DFT results

- orthorhombic AlB$_{3}$N$_{4}$ (Pmm2): B3LYP calculated E$_{g}$^dir 4.831 eV
- tungsten(IV) sulfide, free-standing 2D crystal: GGA-PBEsol calculated E$_{g}$^dir 1.942 eV
- ottemannite ditin trisulfide, +3% equibiaxial strain in (010), other strain components zero: HSEsol calculated E$_{g}$^dir 1.379 eV
- orthorhombic SrSnSe$_{3}$ (Pnma): DFT-LDA calculated E$_{g}$^dir 0.325 eV
- arsenous iodide, free-standing 2D crystal: HSE06@PBE calculated E$_{g}$^dir 2.936 eV
- WMoO$_{6}$, free-standing 2D crystal, uniaxial strain of -1.2% parallel to the shortest primitive vector: HSE06@PBE calculated E$_{g}$^dir 4.000 eV
- In2TeSe (R3m): r2SCANh calculated E$_{g}$^dir 0.783 eV
- orthorhombic HfZr$_{2}$SiO$_{8}$ (Pmm2): HSEsol calculated E$_{g}$^dir 3.024 eV
- Na2S (P63/mmc): GW (G0W0 from PBE) calculated E$_{g}$^dir 3.081 eV
- wurtzite aluminium nitride (P6$_{3}$mc), -0.75% [11$\bar{2}$0] uniaxial strain: HSE06 hybrid DFT calculated E$_{g}$^dir 5.612 eV; vs experiment: unstrained AlN (hexagonal, P63mc): band gap = 6.28 eV (0 K)
- WO3 (Pm-3m), -3% uniaxial strain along [110]: B3LYP calculated E$_{g}$^dir 2.908 eV; vs experiment: unstrained WO3 (P21/c): smallest direct gap = 3.5 eV (direct optical gap, photoelectrochemical)
- orthorhombic CdHgPCl (Pmm2), biaxial ε$_{∥}$ = -2.4%, (010) plane: PBEsol+D3 calculated E$_{g}$^dir 0.981 eV
- B3 aluminium antimonide: GGA-PBE calculated E$_{g}$^dir 1.258 eV; vs experiment: smallest direct gap = 2.22 eV (300 K)
- tetragonal SnCdO$_{2}$ (P4mm): r2SCAN meta-GGA calculated E$_{g}$^dir 1.325 eV
- orthorhombic CdZn$_{3}$O$_{4}$ (Amm2), lattice parameters set to MgZn$_{3}$O$_{4}$ values: PBE0@PBE calculated E$_{g}$^dir 2.748 eV; vs experiment: CdZn3O4 (alloy, P63mc): band gap = 2.46 eV (film, near-band-edge luminescence)
- trigonal InGaSe$_{2}$ (P$\bar{3}$m1), +2.4% equibiaxial strain in (0001), other strain components zero: HSEsol calculated E$_{g}$^dir 0.711 eV